First-principles data

HSE06+BSE predicts that zirconium molybdate (ZrMo2O8) (space group No. 164) (under an applied pressure of 1.5 GPa) has a binding energy E_b of the lowest-energy direct exciton of 1.063 eV, an optical gap (lowest bright exciton) of 3.630 eV and a n(589 nm) with excitonic effects of 2.281. HSE06+BSE predicts that HfZrAl4O10 (space group No. 38) has a binding energy E_b of the lowest-energy direct exciton of 1.256 eV, an optical gap (lowest bright exciton) of 5.486 eV and a n(589 nm) with excitonic effects of 1.928. HSE06+BSE predicts that lithium arsenate (Li3AsO4) (space group No. 218) (-1.5% biaxial strain parallel to (001)) has a binding energy E_b of the lowest-energy direct exciton of 1.024 eV, a power reflection coefficient at 589 nm of 7.943 % and a refractive index at a wavelength of 589 nm of 1.785. G0W0+BSE predicts that C14H24Si2 (space group No. 12) has a binding energy E_b of the lowest-energy direct exciton of 2.516 eV and a n(589 nm) with excitonic effects of 1.632. HSE06+BSE predicts that TaLaBa2O6 (space group No. 12) (uniaxial [100] strain of +1%) (remark: doubtful) has a binding energy E_b of the lowest-energy direct exciton of 0.611 eV and a n(589 nm) with excitonic effects of 2.187. HSE06+BSE gives In2F3 (space group No. 12) (-0.75% biaxial strain parallel to (001)) a binding energy E_b of the lowest-energy direct exciton of 0.494 eV and an optical gap (lowest bright exciton) of 2.330 eV. When Ne (Fm-3m) is measured, the exciton binding is 4.22 eV (by optical transmission, on a film). HSE06+BSE predicts that neon (Ne) (space group No. 225) has a binding energy E_b of the lowest-energy direct exciton of 3.925 eV, an optical gap (lowest bright exciton) of 10.79 eV and a n(589 nm) with excitonic effects of 1.164. HSE06+BSE gives ordered Si0.5Ge0.5O2 (space group No. 4) a binding energy E_b of the lowest-energy direct exciton of 1.290 eV and a n(589 nm) with excitonic effects of 1.622. HSE06+BSE predicts that Rn (space group No. 194) has a binding energy E_b of the lowest-energy direct exciton of 1.145 eV, an optical gap (lowest bright exciton) of 4.926 eV and a n(589 nm) with excitonic effects of 1.716. HSE06+BSE gives Pb2H3Cl (space group P-3m1) a binding energy E_b of the lowest-energy direct exciton of 0.200 eV. G0W0+BSE predicts that HfCa2O4 (space group No. 139) has a binding energy E_b of the lowest-energy direct exciton of 0.568 eV and a n(589 nm) with excitonic effects of 1.997. HSE06+BSE gives Na2SiS3 (space group No. 12) a binding energy E_b of the lowest-energy direct exciton of 0.953 eV and a n(589 nm) with excitonic effects of 2.173. HSE06+BSE predicts that barium hexafluoroplumbate (BaPbF6) (space group No. 148) has a binding energy E_b of the lowest-energy direct exciton of 2.329 eV, an optical gap (lowest bright exciton) of 3.337 eV and a n(589 nm) with excitonic effects of 1.724. HSE06+BSE predicts that MgHfN2 (space group P3m1) (-1.5% biaxial strain in the (11-20) plane) has a binding energy E_b of the lowest-energy direct exciton of 0.458 eV, an optical gap (lowest bright exciton) of 3.921 eV and a n(589 nm) with excitonic effects of 2.732. HSE06+BSE gives BiBr3 (space group R-3) a binding energy E_b of the lowest-energy direct exciton of 0.725 eV and a n(589 nm) with excitonic effects of 2.529. HSE06+BSE gives C2H6Zn (space group P21/c) (at 1 GPa) a binding energy E_b of the lowest-energy direct exciton of 1.164 eV, an optical gap (lowest bright exciton) of 4.590 eV and a n(589 nm) with excitonic effects of 1.898. HSE06+BSE gives HfCdF6 (space group No. 225) a binding energy E_b of the lowest-energy direct exciton of 2.324 eV, an energy at which optical absorption first reaches 10 per micrometre of 6.563 eV, a power reflection coefficient at 589 nm of 4.009 % and a refractive index at a wavelength of 589 nm of 1.501. HSE06+BSE gives TiCaGe2O7 (space group No. 5) a binding energy E_b of the lowest-energy direct exciton of 1.364 eV, an optical gap (lowest bright exciton) of 3.745 eV and a n(589 nm) with excitonic effects of 2.005. HSE06+BSE predicts that YNa2KCl6 (space group No. 146) has a binding energy E_b of the lowest-energy direct exciton of 2.158 eV, an optical gap (lowest bright exciton) of 4.978 eV and a n(589 nm) with excitonic effects of 1.753. In the lab, unstrained AgCN (R3m) shows a refractive index of 1.685 (at 589 nm, in the basal plane, 298 K). G0W0+BSE predicts that AgCN (space group R3m) (-1% biaxial strain in the (11-20) plane) has a binding energy E_b of the lowest-energy direct exciton of 0.963 eV, an optical gap (lowest bright exciton) of 4.970 eV and a n(589 nm) with excitonic effects of 1.894. HSE06+BSE gives PSF3 (space group Pmn21) (at 8 GPa) a binding energy E_b of the lowest-energy direct exciton of 2.221 eV, an optical gap (lowest bright exciton) of 4.152 eV and a n(589 nm) with excitonic effects of 1.749. HSE06+BSE gives Ta2YLaO8 (space group No. 3) ([010], [001] shear strain component = +2.4%) (remark: doubtful) a binding energy E_b of the lowest-energy direct exciton of 0.976 eV and a n(589 nm) with excitonic effects of 2.176. HSE06+BSE gives C7H9N (space group No. 43) (under an applied pressure of 2 GPa) a binding energy E_b of the lowest-energy direct exciton of 2.350 eV, an optical gap (lowest bright exciton) of 4.098 eV and a n(589 nm) with excitonic effects of 1.832. HSE06+BSE gives POF (space group No. 4) (uniaxial [001] strain of +3.6%) a binding energy E_b of the lowest-energy direct exciton of 1.668 eV, an optical gap (lowest bright exciton) of 4.032 eV and a n(589 nm) with excitonic effects of 1.792. HSE06+BSE predicts that SiH4 (space group C2/c) has a binding energy E_b of the lowest-energy direct exciton of 1.921 eV, an optical gap (lowest bright exciton) of 6.039 eV, an energy at which optical absorption first reaches 10 per micrometre of 5.923 eV, a power reflection coefficient at 589 nm of 7.170 % and a refractive index at a wavelength of 589 nm of 1.731. HSE06+BSE gives C4H8N3O4P (space group P1) (at 4.5 GPa) a binding energy E_b of the lowest-energy direct exciton of 1.260 eV, an optical gap (lowest bright exciton) of 3.271 eV and a n(589 nm) with excitonic effects of 1.938. Experiment gives unstrained SiO2 (quartz, P3121) a refractive index of 1.55 (rounded). Experiment gives unstrained SiO2 (α-quartz, P3121) an exciton binding energy of 0.6 eV (single crystal, approximate, absorption edge minus first exciton peak). HSE06+BSE gives silica (SiO2) (space group No. 182) (uniaxial [1-100] strain of -2%) a binding energy E_b of the lowest-energy direct exciton of 1.340 eV and a n(589 nm) with excitonic effects of 1.521. HSE06+BSE predicts that C2Cl3N (space group No. 14) (under an applied pressure of 1.5 GPa) has a binding energy E_b of the lowest-energy direct exciton of 2.161 eV, an optical gap (lowest bright exciton) of 4.745 eV and a n(589 nm) with excitonic effects of 1.829. HSE06+BSE predicts that sodium hexafluorotantalate (NaTaF6) (space group No. 166) has a binding energy E_b of the lowest-energy direct exciton of 4.203 eV, an optical gap (lowest bright exciton) of 4.641 eV, a power reflection coefficient at 589 nm of 3.992 % and a refractive index at a wavelength of 589 nm of 1.499. HSE06+BSE gives Rb2CaH4 (space group I4/mmm) a binding energy E_b of the lowest-energy direct exciton of 1.089 eV, an optical gap (lowest bright exciton) of 3.342 eV and a n(589 nm) with excitonic effects of 1.975. HSE06+BSE gives BiMg2SbO6 (space group No. 148) a binding energy E_b of the lowest-energy direct exciton of 0.617 eV, an optical gap (lowest bright exciton) of 3.682 eV, an energy at which optical absorption first reaches 10 per micrometre of 3.504 eV, a power reflection coefficient at 589 nm of 15.29 % and a refractive index at a wavelength of 589 nm of 2.284. G0W0+BSE predicts that Na2CdSnCl6 (space group R3) has a binding energy E_b of the lowest-energy direct exciton of 0.762 eV, an optical gap (lowest bright exciton) of 4.500 eV and a n(589 nm) with excitonic effects of 1.938.